At the HSE06 level, ordered Hg$_{0.25}$Zn$_{0.75}$Se$_{0.25}$Te$_{0.75}$ in Pmm2, orthorhombic (+2.25% shear strain between [100] and [010]) (remark: without LO-TO splitting) shows a highest Γ-point phonon frequency of 192 cm^-1. According to CHGNet 0.3.0+D3(BJ) (machine-learned potential), GaSF in R3m, rhombohedral (at 4 GPa) (remark: without LO-TO splitting) has a highest Γ-point phonon frequency of 623 cm^-1. At the HSE06 level, PbAg$_2$Se$_2$ in P$\bar{3}$m1, trigonal (remark: without LO-TO splitting) shows a highest Γ-point phonon frequency of 158 cm^-1. At the r2SCAN level, CaAuZn$_2$Si in I4mm, tetragonal (-3.6% uniaxial strain along [100]) (remark: without LO-TO splitting) shows a highest Γ-point phonon frequency of 336 cm^-1. At the HSE06 level, hexagonal InGaO$_3$ (at 3 GPa) (remark: without LO-TO splitting) shows a highest Γ-point phonon frequency of 696 cm^-1. At the PET-OMAD-S (machine-learned potential) level, Zr$_2$S in P6$_3$/mmc, hexagonal (remark: without LO-TO splitting) shows a highest Γ-point phonon frequency of 324 cm^-1. Measurements on SiC (3C (zinc blende), F-43m) find a highest zone-centre phonon of 797.5 cm⁻¹ (292 K, FTIR reflectance). At the GFN1-xTB (tight binding) level, SiC in Imm2, orthorhombic (remark: without LO-TO splitting) shows a highest Γ-point phonon frequency of 832 cm^-1. At the r2SCAN level, CdGa$_2$O$_4$ in Fd$\bar{3}$m, cubic (on the lattice of ZnGa2O4) (remark: without LO-TO splitting) shows a highest Γ-point phonon frequency of 822 cm^-1.